Computed values

| formula | symmetry | case | measured | theory | remark | result |
|---|---|---|---|---|---|---|
| beta-Sn | - | +1.6% equibiaxial strain in (100) | - | OFR2 | - | DOS near EF (about ±0.2 eV) 0.467 states/eV per atom; Fermi velocity averaged over the Fermi surface 12.46 10⁵ m/s; strain-induced change in total energy 3.282 meV/atom; half-trace of the in-plane stress tensor (compression negative) 1.120 GPa |
| Nb5Ag | Cmmm | - | - | SG4 | - | DOS near EF (about ±0.2 eV) 0.956 states/eV per atom |
| Ga4Se3S2 | C2/m | - | - | BEEF-vdW | - | mean atomic volume 21.6 Å3/atom |
| AlN | R3m | - | AlN (P63mc): volume = 10.43 Å³/atom (diffraction) | PBEsol | - | mean atomic volume 10.5 Å3/atom |
| 3R β-CuCNS | R3m | - | band gap = 3.6 eV (beta, hexagonal (rhombohedral), powder, UV-visible absorption) | HSE06 | - | calculated VBM–CBM gap 3.44 eV |
| YInSTe | R3m | - | - | optPBE-vdW | without LO-TO splitting | highest Γ-point phonon frequency 212 cm-1 |
| AlB2N3 | Cm | at 16 GPa | - | r²SCAN+rVV10 | - | unit-cell edge length a 5.471 Å; cell parameter along the b axis 2.595 Å; c lattice constant 6.764 Å; theoretical density 3.162 g/cc; mean distance to the closest neighbouring atom 1.514 Å; d_min(B–first shell) 1.455 Å |
| VIrCo | P6_3/mmc | - | - | PBEsol | - | DOS near EF (about ±0.2 eV) 0.711 states/eV per atom; isotropic shear modulus μ (Hill approximation) 159.2 GPa; Hill Young's modulus EH 406.6 GPa; elastic stiffness coefficient c11 539.2 GPa; elastic stiffness coefficient c12 220.0 GPa; elastic stiffness coefficient c13 158.8 GPa |
| VZr2Se3S3 | P1 | - | - | r2SCAN | doubtful: it includes the strain energy of another functional's geometry | mixing energy relative to VZr2S6 and VZr2Se6 in the P-31m structure -2.976 meV/atom |
| Co2AgAl2 | Cm | - | - | HSE06 | - | net magnetic moment μ 0.72 μB per atom |
| MgCoGe | P4/nmm | +0.75% equibiaxial strain in (001) | - | r2SCAN | - | DOS near EF (about ±0.2 eV) 0.525 states/eV per atom; strain-induced change in total energy 1.167 meV/atom; half-trace of the in-plane stress tensor (compression negative) 1.424 GPa |
| CsRb3Se2 | P-4m2 | on the lattice of CsRb3S2 | - | r2SCAN | - | lowest optical-branch frequency at the BZ center (negative for an imaginary mode) 49.83 cm-1 |
| Cs3Ag2Cl | P4/mmm | - | - | SevenNet-l3i5 (machine-learned potential) | - | compression modulus 11 GPa |
| NbNi2 | Fmmm | - | - | PBEsol | doubtful: it relaxed to a cell whose proportions differ from the given one's by over 8% | mean atomic volume 12.8 Å3/atom |
| ZrSi3CGe3 | Amm2 | - | - | PET-OMAD-S (machine-learned potential) | - | formation energy per atom 0.13 eV per atom |
| RbKBaSnI6 | R3 | - | - | PBEsol | - | compression modulus 14 GPa |